Computed values

## C14H18Br2N2S2 (P-1)
r²SCAN+rVV10 results
V/N: 10 A^3/atom
measured: volume 11.25 Å³/atom (291 K, diffraction)

## CaRh2GaSn (P4/nmm)
r²SCAN results
V/N: 20 A^3/atom

## La2YSnO (P4/mmm)
r²SCAN results
V/N: 25 A^3/atom

## TiW2Si6 (C222)
r²SCAN results
V/N: 14 A^3/atom

## Ag2MgMnCl6 (R3)
r²SCAN+U results
V/N: 22 A^3/atom

## GdMg2Cu9 (P6_3/mmc)
r²SCAN results
V/N: 14 A^3/atom

## Ta4SnC2As (P-6m2)
r²SCAN results
V/N: 15 A^3/atom

## EuPtSb (Pnma)
r²SCAN results
V/N: 23 A^3/atom

## NaGa3O2F6 (P-3m1)
r²SCAN results
V/N: 13 A^3/atom

## Ti5AlTe2 (I4/mcm)
r²SCAN results
V/N: 18 A^3/atom

## LuScIn (P6_3/mmc)
r²SCAN results
V/N: 24 A^3/atom

## SrMg3Pd (Pm-3m)
r²SCAN results
V/N: 27 A^3/atom

## C8H8HoNO9 (P-1)
r²SCAN+rVV10 results
V/N: 10 A^3/atom

## SrAg2TiS4 (I222)
r²SCAN results
V/N: 23 A^3/atom

## V2MnIr (F-43m)
r²SCAN results
V/N: 14 A^3/atom

## ScCo2IrB (P4/mmm)
r²SCAN results
V/N: 13 A^3/atom

## C11H13NO3 (P-1)
r²SCAN+rVV10 results
V/N: 9 A^3/atom

## La5Ag2 (C2/c)
r²SCAN results
V/N: 33 A^3/atom

## CsCa2Cl5 (Immm)
r²SCAN+rVV10 results
V/N: 27 A^3/atom

## Ti5RhPt2 (P-4m2)
r²SCAN results
V/N: 15 A^3/atom

## LaTaSi (P4/nmm)
r²SCAN results
V/N: 23 A^3/atom

## Hf2ZrCo (P4/mmm)
r²SCAN results
V/N: 19 A^3/atom

## SrMg3Cu8 (R3m)
r²SCAN results
V/N: 15 A^3/atom

## Fr2CuMnS4 (Fddd)
r²SCAN+rVV10 results
V/N: 29 A^3/atom